Calculated properties

ZrW2TiSi4 [Pmm2, orthorhombic] | r2SCAN | energy of formation -0.2 eV per atom
ZrSSe [P3m1, trigonal] | r²SCAN+rVV10 | volume 24 Å³ per atom
rock-salt SrSe | GLLB-SC | hole mass (harmonic mean over directions) 0.520 m_e
MoPb2 [P6222, hexagonal] | PET-MAD-S 1.6 (machine-learned potential) | volume 22 Å³ per atom
LaCoO3 [R-3c, rhombohedral] | r2SCAN (remark: doubtful) | volume 11 Å³ per atom [lab value: LaCoO3 (Pm-3m): volume = 11.15 Å³/atom (diffraction)]
ordered WS1.5Se0.5, two-dimensional (2D) nanosheet, +2% uniaxial strain along a shortest lattice vector | HSE06 | calculated smallest direct gap 2.178 eV
InCu7O4 [C2/m, monoclinic] | PBE | energy of formation -0.4 eV per atom
YGaN2 [P3m1] | HSE06 | calculated band gap 1.9 eV